HSE06 gives KH2PO4 in Fdd2 an average volume per atom of 12.6 A^3/atom. Experimentally, it has a volume of 11.85 Å³/atom (diffraction).

r2SCAN gives NaMnSeS in Pmmn, No. 59 a magnetic moment per atom of 0.00 μ_B/atom.